DFT results

[GGA-PBE] ScGa2AlO6 in Cm, +1.5% biaxial strain in the (100) plane, other dimensions held: electron effective mass = 0.34 electron masses
[GGA-PBE] Heusler LiAg2Sn: volume = 19 Å³ per atom; vs lab value: volume = 17.90 Å³/atom (293 K, diffraction)